DFT results

* Sr4ZrTi3O12 [Pmmm, no. 47], (010) biaxial strain, ε = +0.5%: r2SCAN strain energy 0.591 meV per atom, mean in-plane stress σ_∥ (positive = tensile) 1.796 GPa
* trigonal Te, (0001) biaxial strain, ε = +2%: HSE06 theoretical VBM–CBM gap 0.79 eV; vs experiment: unstrained Te (trigonal, P3121): band gap 0.32 eV (quoted from earlier literature)
* HfGeSi2Te8 [P3m1]: PBE theoretical VBM–CBM gap 0.00 eV
* Cs2AgGaCl6 [P-3m1, no. 164]: SCAN average electron effective mass 0.79 m_e
* In8SeSTe6 [Cmm2, no. 35], +1% uniaxial deformation along [001]: PBE0 theoretical smallest valence-to-conduction band gap at the same k-point 1.155 eV
* Gd5Pd2Cd [I4/mcm, no. 140]: PBE+U formation enthalpy -0.49 eV/atom
* Sn2Ge5Si5 [P1, no. 1]: r2SCAN volume per atom 23.4 A^3/atom
* HfMoO5 [Cm, no. 8], Cm-ordered, unlike-pair fraction 71%: r2SCAN total energy with respect to the Pm-ordered phase -44.28 meV per atom
* Zn5S3SeTe [Imm2, no. 44]: LAK volume per atom 22.8 A^3/atom
* purple plague (AuAl2) [Fm-3m, no. 225], +1.6% uniaxial deformation along [001]: EAM (force field) volume per atom 19.8 A^3/atom; vs experiment: unstrained AuAl2 (Fm-3m): volume 18.00 Å³/atom (diffraction)
* HfSnS4 [Cmmm, no. 65], +1.5% uniaxial deformation along [100]: PBEsol cell length a 8.584 Å, lattice parameter b 8.612 Å, unit cell dimension c 3.700 Å, density 5.166 g/cm³, mean nearest-neighbour (NN) spacing 2.502 Å, minimum distance from S to its nearest neighbors 2.490 Å
* HfCr8B12 [Immm]: PBE cell length a 2.974 Å, lattice parameter b 3.000 Å, unit cell dimension c 39.44 Å
* CuAu-ordered GaAlAs2 [P-4m2]: PBE arithmetic mean of the Voigt and Reuss shear moduli 40.24 GPa, E_Hill 99.89 GPa, Poisson's ratio (Hill) 0.241, empirically estimated Vickers hardness 6.077 GPa, polycrystalline longitudinal sound velocity 5.220 km s⁻¹
* Zr4HfO10 [R-3m, no. 166]: HSEsol theoretical VBM–CBM gap 5.00 eV
* Fe3CoNi8 [P2/m, no. 10]: LDA near-Fermi-level density of states (DOS, window half-width ≈ 0.4 eV) 0.950 states/eV per atom, DOS spin polarization near E_F -44.49 %, max. atomic spin moment m_s 2.669 μ_B
* SnGeSe4 [Cmmm, no. 65]: PBE volume per atom 26.7 A^3/atom